Calculated properties

orthorhombic InGa3PAs3 (Pmm2, orthorhombic), substitutional beryllium impurity at the gallium site (next to 3 As and 1 P), substituted fraction x = 1/12 / DFT (LDA) / calculated widest gap near the Fermi level: 0.471 eV / calculated gap between filled and empty levels: 0.000 eV
Al4Sb3P (P-43m) / hybrid DFT (HSE06) / calculated widest gap near the Fermi level: 1.484 eV / calculated gap between filled and empty levels: 1.484 eV
monoclinic Mg3ZnO4 (C2/m, monoclinic), neutral vacant magnesium site (site 3 of 3), supercell of 32 atoms / DFT (r2SCAN) (remark: doubtful) / calculated widest gap near the Fermi level: 3.024 eV
tetragonal SrCrF4 (I4/mcm, tetragonal), substitutional sulfur impurity at the fluorine site, substituted fraction x = 1/16 / LDA+U / calculated widest gap near the Fermi level: 1.625 eV / calculated gap between filled and empty levels: 1.625 eV
Na2CaGeCl6 (R3), Br substituting for Cl (site 1 of 2), 1 in 24 / optB86b-vdW / calculated widest gap near the Fermi level: 3.966 eV / calculated gap between filled and empty levels: 3.966 eV
triclinic MgCdZn8Te10 (P1, triclinic), neutral vacant zinc site (site 2 of 8), supercell of 40 atoms / AK13 (remark: doubtful: the moment doesn't fit the electron count, so bands are partly filled on this k-mesh) / calculated widest gap near the Fermi level: 1.959 eV / calculated gap between filled and empty levels: 0.000 eV
titanite-type CaGe2O5 (C2/c), Ba substituting for Ca, 1 in 4 / DFT (r2SCAN) / calculated widest gap near the Fermi level: 3.140 eV / calculated gap between filled and empty levels: 3.140 eV
orthorhombic InAl2N3 (Imm2, orthorhombic), neutral hydrogen interstitial defect, supercell of 54 atoms / hybrid DFT (HSE06) / calculated widest gap near the Fermi level: 2.759 eV / calculated gap between filled and empty levels: 0.000 eV
orthorhombic Fe2ZrO5 (Cmcm, orthorhombic), neutral vacant oxygen site (next to 2 Fe and 1 Zr), supercell of 48 atoms / hybrid DFT (HSE06) (remark: doubtful: a hybrid seldom loses a moment, so this one has probably kept a false state from its start) / calculated widest gap near the Fermi level: 0.868 eV / calculated gap between filled and empty levels: 0.487 eV / net spin moment of the cell: 0.000 μB / largest spin moment on one atom: 4.111 μB
rhombohedral potassium tribromide (R-3m, rhombohedral) / DFT (r2SCAN) / calculated widest gap near the Fermi level: 2.269 eV / calculated gap between filled and empty levels: 2.269 eV
trigonal Mg2Al2Se5 (P-3m1, trigonal) / rev-vdW-DF2 / calculated widest gap near the Fermi level: 1.139 eV / calculated gap between filled and empty levels: 1.139 eV
chalcopyrite copper aluminum sulfide / r2SCAN+D3(BJ) / calculated widest gap near the Fermi level: 2.267 eV / calculated gap between filled and empty levels: 2.267 eV; vs measured: band gap 3.5 eV (chalcopyrite)
epsilon-indium(II) selenide, substitutional molybdenum impurity at the indium site (site 2 of 2), substituted fraction x = 1/16 / rVV10 (remark: doubtful: the moment doesn't fit the electron count, so bands are partly filled on this k-mesh) / calculated widest gap near the Fermi level: 0.276 eV / calculated gap between filled and empty levels: 0.000 eV; vs measured: undoped InSe (P-6m2): band gap 1.31 eV (4 K, near-band-edge photoluminescence peak)
monoclinic Cs3RbAu2Sb2 (Pm, monoclinic), substitutional phosphorus impurity at the antimony site (site 2 of 2), substituted fraction x = 1/8 / HSE03 / calculated widest gap near the Fermi level: 1.411 eV / calculated gap between filled and empty levels: 1.411 eV
MgBi2O6 (P42/mnm), Cl substituting for O (site 2 of 2), 1 in 24 / hybrid DFT (HSE06) / calculated widest gap near the Fermi level: 0.543 eV / calculated gap between filled and empty levels: 0.000 eV; vs measured: undoped MgBi2O6 (P42/mnm): optical gap 1.8 eV (diffuse reflectance)
SrTeO3 (P21/c), Bi substituting for Te, 1 in 8 / hybrid DFT (HSE06) / calculated widest gap near the Fermi level: 3.295 eV / calculated gap between filled and empty levels: 1.559 eV / net spin moment of the cell: 1 μB / largest spin moment on one atom: 0.282 μB